Computed values

With DFT-PBE, we obtain for the Re2SiGe (100) surface (P2_1, monoclinic) (14.6-Å-thick slab) a density of states within about 0.2 eV of the Fermi level of 0.694 states/eV per atom.
With DFT (LDA), we obtain for the (11-20) surface of In5P4As (R3m) (8.5 Å film) an ionization potential of 5.3 eV.
With DFT-PBE, we obtain for Ga_Al in AlV (P4/mmm, tetragonal) (6.25% Ga doping) a density of states within about 0.4 eV of the Fermi level of 0.772 states/eV per atom.
With DFT-PBE, we obtain for neutral Mo_Pt (site 2 of 4) in Pt4MoTaSi6 (Pm, monoclinic) (calculated in a cell of 24 atoms) a mean outward shift of the defect site's first shell of neighbours of -0.003 Å and a largest shift of a host atom of 0.116 Å.
With GFN1-xTB (tight binding), we obtain for neutral Va_Si (next to 3 C) in Si3C (R-3m, rhombohedral) (calculated in a cell of 32 atoms) a density of states within about 0.4 eV of the Fermi level of 0.246 states/eV per atom.
Calculations on zinc blende CdS with DFT-PBEsol yield a highest zone-centre vibration of the computed cell of 285.7 cm⁻¹.
With DFT-PBE, we obtain for GaCuCoAs (Pmn2_1, orthorhombic) a density of states within about 0.2 eV of the Fermi level of 0.403 states/eV per atom.
With DFT-PBE, we obtain for BiSbO4 (Cmmm, orthorhombic) an energy of formation of -1.3 eV per atom.
With PBE0@PBE, we obtain for the chalcopyrite-type SnZnP2 (110) surface (8.0-Å-thick slab) an ionization potential of 6.0 eV. When SnZnP2 (I-42d) is measured, the ionisation energy is 5.2 eV.
Calculations on the Sn2AgLi2 (001) surface (I4_1/amd, tetragonal) (9.9-Å-thick slab) with PBE+D3 yield a work function of 4.1 eV.
Calculations on Sb_Ti (site 1 of 2) in Ti2ZrHfO8 (Imm2, orthorhombic) (1 out of 6) with DFT-PBEsol (remark: doubtful) yield a net spin moment of the cell of 0.325 μB and a largest spin moment on one atom of 0.094 μB.
With vdW-DF-cx, we obtain for tetragonal GeAs a density of states within about 0.4 eV of the Fermi level of 0.302 states/eV per atom.
With DFT-r2SCAN, we obtain for the NiPdCoFe3 (010) surface (Amm2, orthorhombic) (3.6-Å-thick slab) a density of states within about 0.2 eV of the Fermi level of 0.732 states/eV per atom, a spin polarisation near the Fermi level of -59.47 % and a largest spin moment on one atom of 3.174 μB.
With PBE+rVV10L, we obtain for the Pd2GeSi (010) surface (Pmc2_1, orthorhombic) (18.5-Å-thick slab) (remark: doubtful: it includes the strain energy of another functional's geometry) a surface energy of 1.7 J/m².
Calculations on a sheet of In2TeSe (P63mc) (1 layer) with r²SCAN+D3(BJ) yield a mean electron mass of 0.19 electron masses.
Calculations on In substituting for Ta in TaSiC2 (P3m1) (1 in 9) with DFT-PBEsol yield a density of states within about 0.4 eV of the Fermi level of 0.306 states/eV per atom.
With LAK, we obtain for the InScN2 (001) surface (I4_1/amd, tetragonal) (6.8-Å-thick slab) (remark: doubtful: it includes the strain energy of another functional's geometry) a surface energy of 1.0 J/m².
Calculations on PtZrSi (Pnma, orthorhombic) with MACE-MPA-0 (machine-learned potential) yield a volume of 17 Å³ per atom. Measurements on it find a volume of 16.17 Å³/atom (295 K, diffraction).
With DFT-r2SCAN, we obtain for the AlInPAs (11-20) surface (R3m, rhombohedral) (10.3-Å-thick slab) an ionization potential of 5.4 eV.
With HSE06@PBE, we obtain for the AlGaO3 (0001) surface (R-3, rhombohedral) (17.9-Å-thick slab) a calculated smallest direct gap of 5.304 eV. In experiments on AlGaO3 (alloy, R-3c), the band gap is 6.45 eV (film, XPS energy-loss onset).
With DFT-PBE, we obtain for the theta-Al2O3 (100) surface (11.6-Å-thick slab) a surface energy of 0.6 J/m². In experiments on Al2O3 (phase not stated), the mean surface energy is 0.905 J/m² (face).
With revPBE, we obtain for neutral Va_N in MgGeN2 (R-3m, rhombohedral) (28 atoms per supercell, pure elements as reference) (remark: doubtful: it includes the strain energy of another functional's geometry) a defect formation energy of 3.0 eV.
With DFT-PBEsol, we obtain for PtSn3S3Se3Te2 (Pm, monoclinic) (remark: doubtful: the cell and its end members may not have kept one structure) an energy of mixing from Pt4S3Se3Te2 and Sn4S3Se3Te2 in the Pm structure of 13.62 meV/atom.
Calculations on a two-dimensional (2D) nanosheet of GeBiSbSe4 (R3m, rhombohedral) (N = 2 layers) with HSEsol (remark: doubtful: the step to a band edge, which was taken from another method's bands, may not hold here) yield a calculated band gap of 0.0 eV.
With DFT-r2SCAN, we obtain for a two-dimensional (2D) nanosheet of 1T-TaS2 (N = 5 layers) a work function of 5.1 eV. Measurements on TaS2 (P-3m1) find a work function of 5.2 eV.
Calculations on a (11-20) slab of AlGaP2 (around 8 Å thick, {110} surface in the parent cubic setting, substitutional N on the outermost P sites) with DFT-PBEsol yield a calculated smallest direct gap of 0.168 eV.
With DFT-PBEsol, we obtain for the (100) surface of CdZnO2 (Pmn21) (10.2 Å film) an electron affinity of 5.1 eV.
With PBE+D3(BJ), we obtain for neutral Va_Se in WSSe (P-6m2, hexagonal) (calculated in a cell of 24 atoms) a mean outward shift of the defect site's first shell of neighbours of -0.077 Å and a largest shift of a host atom of 0.098 Å.
With HSE06@PBE, we obtain for Zn2MgO3 (Cm, monoclinic) a calculated widest gap near the Fermi level of 3.254 eV and a calculated gap between filled and empty levels of 3.254 eV. Measurements on Zn2MgO3 (alloy, P63mc) find a band gap of 3.99 eV (film, optical transmission).
Calculations on N substituting for C in HfZrC2 (R-3m) (1 in 14) with AM05 yield a density of states within about 0.4 eV of the Fermi level of 0.147 states/eV per atom.
With DFT-r2SCAN, we obtain for the (010) surface of HfTiO4 (P21212) (7.6 Å film) an ionization potential of 6.8 eV.
Calculations on zinc blende InAs (F-43m, cubic) with PW91 yield a calculated band gap of 0.0 eV. In experiments on it, the band gap is 0.36 eV (cubic, 300 K).